DFT results

Task: estimate the r2SCAN result for MgZnHgTe3 (space group Imm2) (-1% biaxial strain in the (001) plane).
Answer: volume 32.3 Å³ per atom

Task: estimate the PBE result for PbB$_2$GeO$_6$ (space group R-3) (lattice parameters set to PbB$_2$SiO$_6$ values).
Answer: computed band gap 3.75 eV

Q: What does r2SCAN give for Hf3GeO8 (space group P2/m)?
A: The volume is 11.6 Å³ per atom.

Q: What does LDA give for ordered RbTa$_{0.5}$Nb$_{0.5}$O$_3$ (space group Fm-3m) (external pressure of 2.5 GPa)?
A: The lattice constant a is 7.966 Å, the density is 7.105 g/cm³, the mean distance to the nearest neighbour is 2.156 Å and the mean distance from the Rb site to its 12 nearest neighbours is 2.816 Å.

Q: What does r2SCAN give for In$_2$GaAs$_3$ (space group P3m1) (lattice parameters set to In$_2$GaSb$_3$ values)?
A: The elastic constant C44 is 21.05 GPa, the Poisson's ratio (Hill average) is 0.024, the longitudinal speed of sound in a polycrystal is 3.241 km/s, the transverse speed of sound in a polycrystal is 2.264 km/s and the elastic Debye temperature is 227.8 K.

Q: What does GLLB-SC give for InAl2Sb3 (space group P3m1)?
A: The electron effective mass is 0.06 electron masses.

Q: What does PBEsol give for LaYFe2O6 (space group P-3m1) (remark: not the ground state)?
A: The density is 5.559 g/cm³, the mean distance to the nearest neighbour is 1.980 Å, the lattice constant a is 3.715 Å, the lattice constant c is 10.88 Å and the mean distance from the Fe site to its 2 nearest neighbours is 1.811 Å.

Task: estimate the rev-vdW-DF2 result for GaB$_3$N$_2$As$_2$ (space group Pmm2) (remark: doubtful: the gap is so narrow that the bands may be inverted).
Answer: hole mass (harmonic mean over directions) 0.287 m_e

Task: estimate the PBEsol result for CoAl$_3$ (space group Pm-3m) (ε_[111] = -2.4%, uniaxial).
Answer: lattice constant a 3.750 Å, density 4.407 g/cm³, mean distance to the nearest neighbour 2.624 Å, shortest distance from Co to its first shell of neighbours 2.624 Å, longest distance from Co to its first shell of neighbours 2.679 Å and mean transverse strain 0.683 %

Q: What does LDA give for defect chalcopyrite ZnIn$_2$Te$_4$ (-1% equibiaxial strain in (001))?
A: The lattice constant a is 5.979 Å, the lattice constant c is 12.30 Å, the density is 6.083 g/cm³, the mean distance to the nearest neighbour is 2.665 Å, the shortest distance from Zn to its first shell of neighbours is 2.617 Å and the longest distance from Zn to its first shell of neighbours is 2.617 Å.
In experiments on unstrained ZnIn2Te4 (defect chalcopyrite, I-4), a = 6.122, c = 12.24 Å (298 K) and the density is 5.83 g/cm³.

Task: estimate the PBE result for Ag$_2$MgPb (space group P6$_3$/mmc).
Answer: formation energy 0.11 eV per atom

Task: estimate the r2SCAN result for ordered MoSe$_{1.5}$Te$_{0.5}$ (space group P3m1) (-3% equibiaxial strain in (0001)).
Answer: computed smallest direct gap 1.204 eV
Measurements on MoSe1.5Te0.5 (alloy, P63/mmc) find an optical gap of 1.42 eV (1 layer, photoluminescence peak).

Task: estimate the MACE-MPA-0 (machine-learned potential) result for ordered TiTe$_{0.25}$S$_{0.75}$ (space group P-6m2) (shear strain of +3% between the [1-100] and [11-20] directions).
Answer: energy relative to the unstrained cell 2.705 meV/atom and shear stress 1.786 GPa

Q: What does PET-OMAD-S (machine-learned potential) give for ordered Sc$_{0.75}$Al$_{0.25}$N (space group Cmmm) (remark: without LO-TO splitting)?
A: The highest zone-center phonon is 705 cm⁻¹.

Q: What does PBE+U give for FeZrVO$_6$ (space group C2/m)?
A: The magnetic moment is 0.00 μB per atom.

Task: estimate the HSE06@PBE result for Na2SnWO6 (space group R-3) (-1.5% biaxial strain in the (0001) plane).
Answer: computed smallest direct gap 5.007 eV

Q: What does PBEsol give for Ti$_2$CuAl (space group Pmmm)?
A: The volume is 14.7 Å³ per atom.

Task: estimate the MACE-MPA-0 (machine-learned potential) result for BaCa$_2$P$_2$ (space group Cmc2$_1$).
Answer: shear modulus (Hill average) 19.98 GPa and Young's modulus (Hill average) 51.44 GPa

Task: estimate the PBE result for IrV$_3$O$_6$ (space group R3m) (+1.5% equibiaxial strain in (0001)).
Answer: strain normal to the (0001) plane -3.445 %

Q: What does PBEsol give for ScCu$_2$PS$_2$ (space group I4/mmm)?
A: The volume is 17.8 Å³ per atom.

Q: What does LDA give for α-GeTe (space group R3m) (-2.4% equibiaxial strain in (0001)) (remark: doubtful: the gap is so narrow that the bands may be crossed or inverted)?
A: The computed band gap is 0.04 eV.
In experiments on unstrained GeTe (R3m), the optical gap is 0.8 eV (crystalline, approximate absorption edge, probably Burstein-shifted above the true gap).

Task: estimate the PBE result for PtAg$_3$ (space group P2/m).
Answer: volume 17.2 Å³ per atom

Task: estimate the PET-MAD-S 1.6 (machine-learned potential) result for an atomically thin sheet of Ge$_2$CO$_2$ (biaxial strain ε$_∥$ = -3%) (remark: without LO-TO splitting).
Answer: highest zone-center phonon 894 cm⁻¹

Task: estimate the PBEsol result for Ba$_2$ZrSnO$_6$ (space group P4/mmm) (-1.2% equibiaxial strain in (110)).
Answer: energy relative to the unstrained cell 4.800 meV/atom and mean in-plane stress, positive in tension -4.297 GPa

Task: estimate the PBEsol result for LaFeTi$_2$O$_6$ (space group I-42m) (lattice parameters set to LaFeSc$_2$O$_6$ values).
Answer: mean distance to the nearest neighbour 2.086 Å and mean distance from the Ti site to its 6 nearest neighbours 2.009 Å

Q: What does PET-MAD-S 1.6 (machine-learned potential) give for Li$_2$Zn$_3$Te$_4$ (space group P-43m)?
A: The volume is 26.6 Å³ per atom.

Q: What does PBE give for wurtzite AlN (space group P6$_3$mc) (ε_[11-20] = +2.4%, uniaxial)?
A: The energy relative to the unstrained cell is 5.794 meV/atom and the uniaxial stress, positive in tension is 7.130 GPa.

Q: What does rSCAN give for NiAl$_7$ (space group P-6m2)?
A: The computed band gap is 0.00 eV.

Q: What does GW (G0W0@PBE) give for MgCdHgS3 (space group P3m1)?
A: The computed band gap is 1.34 eV.

Q: What does rev-vdW-DF2 give for PbTiS$_3$ (space group R3m) (ε_[11-20] = +2%, uniaxial)?
A: The energy relative to the unstrained cell is 2.086 meV/atom and the uniaxial stress, positive in tension is 1.520 GPa.

Q: What does LDA give for CoNiIn2 (space group P4/mmm)?
A: The magnetic moment is 0.12 μB per atom.

Task: estimate the PBE0@PBE result for a sheet of SnPtSe4.
Answer: computed smallest direct gap 2.486 eV